DFT results

DFT (r2SCAN) gives a (100)-oriented RuPdGeSi surface (No. 4) (t_film = 9.6 Å) a work function of 4.4 eV.

DFT-PBE predicts that LiAgF2 (Pmn21) has an energy of formation of -1.9 eV/atom.

SevenNet-l3i5 (machine-learned potential) predicts that TiNbO4 (No. 119) has a volume of 13 Å³/atom.

optB86b-vdW predicts that ScCd3 (P63/mmc) has a density of states within about 0.2 eV of the Fermi level of 0.609 states/eV per atom.

PBE+D3(BJ) predicts that C substituting for N in InGaNAs (R3m) (1 in 7) (remark: doubtful: it includes the strain energy of another functional's geometry) has a substitution energy of 1.8 eV.

HSE06@PBE predicts that a neutral Si-on-Cd antisite in CdSnSi2O6 (C2/c) (40-atom cell) has a calculated widest gap near the Fermi level of 3.116 eV and a calculated gap between filled and empty levels of 3.116 eV.

r²SCAN+rVV10 gives SnPbZrTiO6 (No. 160) an elastic constant C33 of 206.7 GPa, an elastic constant C44 of 31.45 GPa, a highest zone-centre vibration of the computed cell of 809.7 cm⁻¹, a Poisson's ratio (Hill average) of 0.344, a longitudinal speed of sound in a polycrystal of 5.365 km/s and a transverse speed of sound in a polycrystal of 2.616 km/s.

MACE-MPA-0 (machine-learned potential) gives the (001) surface of Sr2HfZrO6 (P21/c) (5.9 Å film) a surface energy of 1.0 J/m2.

DFT-PBEsol gives Fe3Ni2 (No. 12) a net moment of 1.7 μB/atom. As measured, Fe0.6Ni0.4 (alloy, Fm-3m) has a saturation moment per atom of 1.8 μB (experimental value quoted from Swartzendruber et al.).

SevenNet-l3i5 (machine-learned potential) gives L21 Co2FeSi a volume of 11 Å³/atom.

DFT (r2SCAN) gives Te substituting for As in chalcopyrite MgSiAs2 (I-42d) (1 in 16) a lattice constant a of 5.920 Å, a lattice constant c of 10.87 Å, a mean distance from the doped site to its 4 nearest neighbours of 2.732 Å and a change in volume per atom of 1.880 %.

r²SCAN+D3(BJ) predicts that In5GaN3As3 (No. 157) has a density of states within about 0.4 eV of the Fermi level of 0.172 states/eV per atom.

EAM (force field) predicts that D03 TaW3 has a shear modulus (Hill average) of 130.2 GPa, a Young's modulus (Hill average) of 338.0 GPa, an energy of mixing from Ta and W in the Im-3m structure of -18.48 meV/atom, a Poisson's ratio (Hill average) of 0.298, a longitudinal speed of sound in a polycrystal of 4.918 km/s and a transverse speed of sound in a polycrystal of 2.640 km/s.

DFT-PBE gives a (001)-oriented TaB surface (No. 225) (t_film = 18.4 Å) a mean distance to the nearest neighbour of 2.273 Å, a distance between the film's outermost nuclei of 16.37 Å and a shortest distance between two atoms of 2.212 Å.

DFT-PBEsol gives La2CoNi (R3m) a density of states within about 0.2 eV of the Fermi level of 1.257 states/eV per atom and a mean Fermi velocity of 2.058 10⁵ m/s.

CHGNet 0.3.0 (machine-learned potential) predicts that diamond-cubic Ge (No. 227) has a volume of 24 Å³/atom. Experiment gives it a volume of 22.64 Å³/atom (298 K, diffraction).

PET-OMat-S (machine-learned potential) predicts that a neutral Cu antisite on the S site (4-fold site) in CuCrS2 (No. 160) (28-atom cell, chemical potentials of the pure elements) has a defect formation energy of 3.8 eV.

DFT (r2SCAN) predicts that a substitutional C impurity at the N site in wurtzite InN (C doping level: 25%) (remark: doubtful: the moment doesn't fit the electron count, so bands are partly filled on this k-mesh) has a net spin moment of the cell of 0.578 μB and a largest spin moment on one atom of 0.277 μB.

DFT (r2SCAN) predicts that a neutral Al-site vacancy (site 1 of 2) in Al4In7GaN12 (No. 156) (24-atom supercell) has a net spin moment of the cell of 3 μB and a largest spin moment on one atom of 0.618 μB.

DFT-PBEsol predicts that Sb substituting for S in a sheet of In2SeS (25% Sb) has a calculated widest gap near the Fermi level of 1.097 eV and a calculated gap between filled and empty levels of 0.000 eV.

DFT-PBE gives Sc2GaN3 (No. 36) a calculated band gap of 1.0 eV.

PET-OMat-S (machine-learned potential) gives MnFe3 (No. 12) a volume of 10 Å³/atom.

DFT-PBEsol predicts that a (001)-oriented RuTe2 surface (No. 205) (t_film = 12.8 Å) has a surface energy of 1.0 J/m2.

HSE06@PBE gives a (11-20)-oriented alpha-LiAlO2 surface (t_film = 5.6 Å) a calculated band gap of 5.1 eV.